We ran PET-OMat-S (machine-learned potential) on Ag3CuPd2Sn2 (Pm) and found that its G_H is 19.88 GPa, its VRH-averaged elastic modulus E is 55.99 GPa, its Voigt-Reuss-Hill Poisson ratio ν_VRH is 0.408, its longitudinal wave velocity of the polycrystalline aggregate is 3.581 km/s, its polycrystalline transverse sound velocity is 1.413 km/s and its θ_D from the mean sound velocity is 183.8 K.

We ran DFT-LDA on monoclinic Hg6S2SeTe3 (Cm) (-1% biaxial strain in the (001) plane) and found that its lattice parameter a is 16.01 Å, its unit-cell parameter b is 4.331 Å, its lattice parameter c is 10.53 Å, its density is 8.167 g/cm³, its mean nearest-neighbour distance is 2.608 Å and its minimum first-shell coordination distance d_min of Se is 2.625 Å.

When WN (P63mc) (-2.4% biaxial strain in the (10-10) plane) is calculated with DFT (PBEsol), the lattice parameter c is 6.262 Å, the density is 14.36 g/cm³, the mean nearest-neighbour distance is 1.959 Å, the minimum first-shell coordination distance d_min of N is 1.959 Å, the maximum distance from N to its first-shell neighbors is 2.058 Å and the out-of-plane strain normal to (10-10) is 3.571 %. As measured, unstrained WN (hexagonal, P-6m2) has a density of 15940 kg/m³.

When tetragonal Sn2TiNbO6 (P4/mmm) is calculated with DFT (PBE), the E_form is -2.09 eV atom⁻¹.

We ran WC on monoclinic Sc3Ga2N5 (C2/m) (-1.5% biaxial strain in the (001) plane) (remark: doubtful) and found that its electron band mass is 0.41 m_0.

When monoclinic HfNb2TiO8 (Pm) (+1.2% uniaxial strain along [100]) is calculated with r2SCAN meta-GGA, the average volume per atom is 11.7 Å³/atom.

We ran DFT (PBE) on Fe3Co2Ni (P4/mmm) (+1.5% biaxial strain in the (001) plane) and found that its lattice parameter a is 2.909 Å, its lattice parameter c is 8.210 Å, its density is 8.226 g/cm³, its mean nearest-neighbour distance is 2.465 Å, its minimum first-shell coordination distance d_min of Co is 2.459 Å and its maximum distance from Co to its first-shell neighbors is 2.909 Å.

We ran PET-OMat-S (machine-learned potential) on Pb2Sn2TeSSe2 (P4/mmm) (+0.75% biaxial strain in the (100) plane) and found that its elastic strain energy is 0.818 meV/atom and its average in-plane stress (σ_xx + σ_yy)/2 (tensile > 0) is 0.563 GPa.

We ran DFT (PBEsol) on hexagonal LiO (P6_3/mmc) (+1.5% biaxial strain in the (0001) plane, other dimensions held) and found that its mean nearest-neighbour distance is 1.799 Å, its minimum first-shell coordination distance d_min of O is 1.532 Å and its maximum distance from O to its first-shell neighbors is 1.532 Å.

We ran DFT (PBE) on Ti2SeS (Pmm2) (+1.2% biaxial strain in the (010) plane) and found that its theoretical energy gap is 0.00 eV.

We ran DFT (PBEsol) on B2NAs (P3m1) and found that its average volume per atom is 9.6 Å³/atom.

When orthorhombic In2AlGaAs3Sb (Amm2) (Amm2 order with 50% unlike pairs) is calculated with DFT (PBEsol), the energy relative to the ordered Pmm2 structure is 8.322 meV/atom.

When hexagonal Ta6AsP5 (P-62m) (+3% uniaxial strain along [0001], other dimensions held) is calculated with DFT (PBEsol), the DOS near E_F (about ±0.4 eV) is 0.322 states/eV per atom, the elastic strain energy is 17.16 meV/atom and the uniaxial normal stress (compression negative) is 11.72 GPa.

We ran DFT (PBE) on orthorhombic Zr2SiGe (Pmmm) (on the lattice of Ti2SiGe) and found that its minimum optical phonon frequency ω_min at the Γ point (imaginary modes negative) is 110.8 1/cm.

We ran DFT (PBE) on NaCl-type NaBr (+0.75% biaxial strain in the (111) plane) and found that its lattice parameter a is 6.040 Å, its density is 3.102 g/cm³, its mean nearest-neighbour distance is 3.020 Å, its minimum first-shell coordination distance d_min of Na is 3.020 Å, its maximum distance from Na to its first-shell neighbors is 3.020 Å and its out-of-plane strain normal to (111) is -0.623 %. In the lab, unstrained NaBr (cubic, Fm-3m) shows a density of 3.202 g/cm³ (single crystal, 300 K). In the lab, unstrained NaBr (rock-salt (B1), Fm-3m) shows a = 5.96 Å (298 K).

We ran DFT (PBEsol) on monoclinic Ge5S2Se3 (C2/m) and found that its E_form is -0.26 eV atom⁻¹.

We ran DFT-LDA on Bi2Te2Se (R-3m) (-1.5% biaxial strain in the (0001) plane) and found that its elastic strain energy is 3.305 meV/atom and its average in-plane stress (σ_xx + σ_yy)/2 (tensile > 0) is -1.150 GPa.

When monoclinic GeSiO4 (P2_1/c) (+0.75% uniaxial strain along [001]) is calculated with r2SCAN meta-GGA, the electron band mass is 0.38 m_0.

When tetragonal NbRu2Al (P4/mmm) is calculated with DFT (PBE), the E_form is -0.58 eV atom⁻¹.

We ran PET-OMAD-S (machine-learned potential) on ZnHgTe2 (R3m) (-2% biaxial strain in the (0001) plane) (remark: without LO-TO splitting) and found that its highest-frequency Γ mode without LO–TO splitting is 177 1/cm.

We ran HSE06@PBE on trigonal Ge2SbAsTe5 (P3m1) (remark: doubtful: the step to a band edge, which was taken from another method's bands, may not hold here) and found that its theoretical energy gap is 0.34 eV.

We ran SevenNet-l3i5 (machine-learned potential) on γ′-Ni3Al (Pm-3m) and found that its average volume per atom is 11.2 Å³/atom.

When cubic MnPtAgGe (F-43m) is calculated with DFT (PBEsol), the DOS near E_F (about ±0.2 eV) is 0.360 states/eV per atom, the average v_F is 5.783 10⁵ m/s, the spin polarization ratio near the Fermi energy is -0.75 % and the maximum atom-resolved spin moment is 3.784 Bohr magnetons.

We ran DFT (PBE) on cubic Sn3N4 (I-43d) and found that its theoretical minimum direct band gap is 0.242 eV. Experiment gives Sn3N4 (Fd-3m) a band gap of 1.6 eV (powder, soft X-ray absorption and emission spectroscopy).

When hexagonal La5AgPb3 (P6_3/mcm) (+0.8% biaxial strain in the (10-10) plane) is calculated with PBE+D3(BJ), the DOS near E_F (about ±0.4 eV) is 0.958 states/eV per atom.

We ran DFT (PBEsol) on Cd4HgSe5 (Imm2) and found that its E_form is -0.49 eV atom⁻¹.

We ran LAK on tetragonal NaMnVF6 (P4_2nm) and found that its net magnetic moment μ is 0.78 μB per atom.

We ran r2SCAN meta-GGA on rock-salt PbSe (Fm-3m) (-2% biaxial strain in the (001) plane) (remark: without LO-TO splitting) and found that its highest-frequency Γ mode without LO–TO splitting is 62 1/cm. Measurements on unstrained PbSe (Fm-3m) find a zone-centre TO phonon of 44 cm⁻¹ (300 K).

We ran DFT (PBEsol) on cubic HfIr2 (Fd-3m) and found that its Voigt-Reuss-Hill Poisson ratio ν_VRH is 0.286, its longitudinal wave velocity of the polycrystalline aggregate is 4.956 km/s, its polycrystalline transverse sound velocity is 2.714 km/s and its θ_D from the mean sound velocity is 355.0 K.

We ran PET-OMAD-S (machine-learned potential) on α-Mg (+1% biaxial strain in the (0001) plane) and found that its minimum optical phonon frequency ω_min at the Γ point (imaginary modes negative) is 128.2 1/cm.

We ran MACE-MPA-0+D3(BJ) (machine-learned potential) on monoclinic MgZn5O6 (Cm) and found that its minimum optical phonon frequency ω_min at the Γ point (imaginary modes negative) is 91.70 1/cm.

We ran DFT (PBE) on cubic LaYAl4 (F-43m) and found that its average volume per atom is 21.5 Å³/atom.